Calculated properties

Task: estimate the HSE06 result for the (110) facet of tetraindium triselenide [#58] (thickness t = 9.3 Å) (remark: doubtful: the step to a band edge, which was taken from another method's bands, may not hold here).
Answer: computed smallest direct gap 0.582 eV
In experiments on bulk In4Se3 (Pnnm), the band gap is 0.65 eV.

Task: estimate the HSE06@PBE result for the (110) facet of orthorhombic tridymite (silica) [#20] (thickness t = 13.2 Å).
Answer: computed smallest direct gap 3.503 eV
When bulk SiO2 (P42/mnm) is measured, the optical gap is 8.75 eV (single crystal, 290 K, optical absorption threshold).

Task: estimate the PBE result for a (001) film of FeS2 (about 8 Å thick, with Se for the outermost S).
Answer: computed smallest direct gap 0.413 eV

Q: What does HSE06 give for the (11-20) facet of ordered AlP0.5As0.5 [#160] (thickness t = 7.9 Å)?
A: The computed smallest direct gap is 2.283 eV.

Q: What does PBE+D3 give for the (11-20) facet of In3Ga2P3As2 [#160] (thickness t = 4.1 Å)?
A: The computed smallest direct gap is 1.907 eV.

Q: What does HSE06@PBE give for a film with its surfaces parallel to the (001) planes of cesium iodide (thickness ≈ 12 Å)?
A: The computed smallest direct gap is 4.779 eV.

Q: What does LDA give for the (11-20) facet of CaZn2Sb2 [#164] (thickness t = 8.7 Å)?
A: The computed smallest direct gap is 0.724 eV.
As measured, bulk CaZn2Sb2 (P-3m1) has a band gap of 0.26 eV (polycrystal, thermal gap from the Seebeck maximum).

Q: What does rev-vdW-DF2 give for a 2D sheet of ordered WS1.5Se0.5 [#10] (layer count 2)?
A: The computed smallest direct gap is 1.645 eV.

Q: What does r2SCAN give for a 2D sheet of hafnium disulfide [#194] (1L nanosheet)?
A: The computed smallest direct gap is 1.707 eV.

Q: What does HSE06 give for the (0001) facet of ordered Si0.5Sn0.5 [#187] (21.1-Å-thick slab passivated with hydrogen) (remark: doubtful: differences from other cells or methods may come from unequal k-meshes, smearings or other settings)?
A: The computed smallest direct gap is 0.705 eV.

Task: estimate the WC result for HfSiC2 [R3m].
Answer: computed smallest direct gap 1.185 eV

Task: estimate the PBE result for the (010) surface of GeSiN2O [Cc] (8.5 Å film).
Answer: computed smallest direct gap 2.447 eV

Q: What does PBE give for the (100) facet of ordered Mg0.5Zn0.5F2 [#113] (thickness t = 7.1 Å)?
A: The computed smallest direct gap is 4.569 eV.

Task: estimate the r²SCAN+D3(BJ) result for a sheet of Sb2STe2 [R3m] (3 layers) (remark: doubtful: the gap is so narrow that the bands may be crossed or inverted).
Answer: computed smallest direct gap 0.049 eV

Task: estimate the BLYP result for In2GaAlN4 [Cm].
Answer: computed smallest direct gap 0.910 eV

Task: estimate the HSE06@PBE result for the (100) surface of GaAlN2 [Pmn21] (9.4 Å film).
Answer: computed smallest direct gap 3.745 eV

Task: estimate the HSE06@PBE result for C [Fd-3m].
Answer: computed smallest direct gap 6.898 eV
When it is measured, the smallest direct gap is 7.3 eV (diamond, 298 K).

Q: What does PBE+D3(BJ) give for the (0001) surface of β-Si3N4 [P63/m] (4.4 Å film)?
A: The computed smallest direct gap is 1.334 eV.
In experiments on bulk Si3N4 (Fd-3m), the band gap is 4.85 eV (powder, soft X-ray emission and absorption).

Task: estimate the HSE06@PBE result for the (010) facet of In2AlP3 [#9] (thickness t = 3.5 Å).
Answer: computed smallest direct gap 2.918 eV

Q: What does r2SCAN give for InGaPAs [#8]?
A: The computed smallest direct gap is 0.941 eV.

Q: What does HSE06 give for the (001) facet of silver pertechnetate [#88] (thickness t = 11.1 Å)?
A: The computed smallest direct gap is 2.315 eV.

Q: What does r²SCAN+rVV10 give for a 2D sheet of Bi3SbTe6 [#6] (1L nanosheet)?
A: The computed smallest direct gap is 1.310 eV.

Task: estimate the PBE result for the (010) facet of Ga2AlN3 [#44] (thickness t = 9.5 Å).
Answer: computed smallest direct gap 2.112 eV
Experiment gives Ga2AlN3 (alloy, P63mc) a band gap of 4.09 eV (film, photoluminescence peak).

Task: estimate the PBE+D3 result for a sheet of InGaSSe [R3m] (3 layers) (remark: doubtful: the cell may not be fully relaxed).
Answer: computed smallest direct gap 0.802 eV